Calculated properties

Slack's formula on r2SCAN's elastic constants gives lithium niobite (LiNbO₂) a κ_L (Slack, 300 K) of 28.2 W/mK.
Slack's formula on r2SCAN+rVV10's elastic constants gives lithium aluminum selenide in No. 122 a κ_L (Slack, 300 K) of 2.3 W/mK.
Slack's formula on r2SCAN's elastic constants predicts that LuO₆SbSn in No. 149 has a κ_L (Slack, 300 K) of 12.15 W/mK.
Slack's formula on r2SCAN's elastic constants gives CaHgO2 in R-3m a κ_L (Slack, 300 K) of 0.5 W/mK.
Slack's formula on r2SCAN's elastic constants predicts that double perovskite Ba₂O₆ScTa has a κ_L (Slack, 300 K) of 22.52 W/mK.
Slack's formula on r2SCAN's elastic constants predicts that lithium gallate in No. 33 has a κ_L (Slack, 300 K) of 5.29 W/mK. Measurements on it find a thermal conductivity of 17 W/(m K) (single crystal, 295 K, 3-omega).
Slack's formula on r2SCAN+rVV10's elastic constants predicts that HgMgTe₂ in No. 122 has a κ_L (Slack, 300 K) of 0.7 W/mK.
Slack's formula on r2SCAN's elastic constants predicts that MgTeO4 in P21/c has a κ_L (Slack, 300 K) of 19.1 W/mK.
Slack's formula on r2SCAN's elastic constants predicts that BeF₆KY in No. 11 has a κ_L (Slack, 300 K) of 2.03 W/mK.
Slack's formula on r2SCAN's elastic constants predicts that Sr4Ti3O10 in I4/mmm has a κ_L (Slack, 300 K) of 16.2 W/mK.
Slack's formula on r2SCAN+rVV10's elastic constants gives HgMg₂Te₃ in No. 9 a κ_L (Slack, 300 K) of 0.603 W/mK.
Slack's formula on r2SCAN's elastic constants gives calcium pyroniobate in No. 2 a κ_L (Slack, 300 K) of 1.5 W/mK.